First-principles data

compound, symmetry, case, functional, result, experiment
InGa3N3Sb, P3m1, -, PET-OMAD-S (machine-learned potential), lowest optical phonon at the zone centre (negative if imaginary) 30.25 cm⁻¹, -
Ni2UGe2, I4/mmm, -, PBEsol, volume 15.4 Å³ per atom, volume 15.96 Å³/atom (diffraction)
Ni4Zr3Ge2Si2, Immm, +1% (010) biaxial strain, r²SCAN-L, density of states within about 0.4 eV of the Fermi level 0.413 states/eV per atom, -
HfSi3C4, Amm2, Pm order, LDA, volume 11.4 Å³ per atom, -